Formula & Space group & System & Functional & Remark & Result & expt. \\
\hline
cubic double perovskite AgBr$_{6}$Cs$_{2}$In & - & neutral silver-on-indium antisite defect (AgIn), 40-atom supercell, referenced to the pure elements & PET-OMat-S (machine-learned potential) & - & ΔE$_{f}$ 2.51 eV & - \\
rhombohedral Hf$_{2}$S$_{3}$Zr & R32, #155 & - & MACE-MPA-0 (machine-learned potential) & - & mean atomic volume 17.3 A^3/atom & - \\
scheelite-type O$_{4}$RbTc(001) & - & 6.5 Å thick layer & PBEsol & - & specific surface energy 0.13 J m⁻² & - \\
trigonal CdHgTe$_{2}$(11-20) & P3m1, #156 & 9.2 Å thick layer & HSE06+D4 & - & theoretical E$_{g}$^dir 1.918 eV & - \\
orthorhombic GePd$_{4}$Pt$_{2}$Si$_{2}$(110) & Amm2, #38 & 5.2 Å thick layer & PBE & - & mean nearest-neighbour (NN) spacing 2.386 Å; vertical distance between the film's topmost and bottommost nuclei 4.354 Å; shortest interatomic distance 2.328 Å & - \\
ILi & - & film, in (110) orientation,, ≈10 Å thick, Li → Ag substitution at the outermost Li sites & r2SCAN+D3(BJ) & - & ionisation energy 6.08 eV & - \\
tetragonal HfO$_{4}$Zr & I4$_{1}$/a, #88 & - & LDA & - & mean atomic volume 10.7 A^3/atom & - \\
rhombohedral Cu$_{3}$Ni(11-20) & R-3m, #166 & 7.5 Å thick layer & SevenNet-0 (machine-learned potential) & - & specific surface energy 1.61 J m⁻² & - \\
trigonal CO$_{2}$ & P3$_{1}$21, #152 & substitutional boron impurity at the carbon site (BC), substitution level 1/9 & PBEsol & - & cell parameter a 4.084 Å; c 4.606 Å; average distance from the dopant site to its 4 nearest neighbors 1.460 Å; relative change in volume per atom 2.322 % & - \\
cubic O$_{2}$Sn & Pa-3, #205 & - & LDA & - & mean atomic volume 10.8 A^3/atom & O2Sn (P42/mnm): volume = 11.97 Å³/atom (diffraction) \\
Sr$_{3}$HfTaNbO$_{9}$ & No. 38 & - & PBEsol & - & density of states within about 0.4 eV of the Fermi energy 0.183 states/eV per atom & - \\
H2CdO2 & - & sheet & RPBE & - & electron affinity χ 1.37 eV & - \\
rhombohedral CdHfO$_{3}$ & R32, #155 & neutral native cadmium interstitial ($\mathrm{Cd_{i}}$), 30-atom supercell, referenced to the pure elements & PBE & doubtful & ΔE$_{f}$ 3.45 eV & - \\
monoclinic PtSeTe(010) & Cm, #8 & 5.9 Å thick layer & r2SCAN & - & work function φ 5.24 eV & - \\
Rb2SbCl6 & - & (111) film, about 12 Å thick, with Cs for the outermost Rb & PBEsol & - & mean nearest-neighbour (NN) spacing 2.744 Å; thickness d from the bottommost to the topmost atom 8.698 Å; separation between a replacement atom and the closest atom in the rest of the thin film 3.527 Å & - \\
tetragonal Ca$_{2}$CrO$_{8}$W & I-4m2, #119 & - & r2SCAN & - & electron effective mass 2.32 m₀ & - \\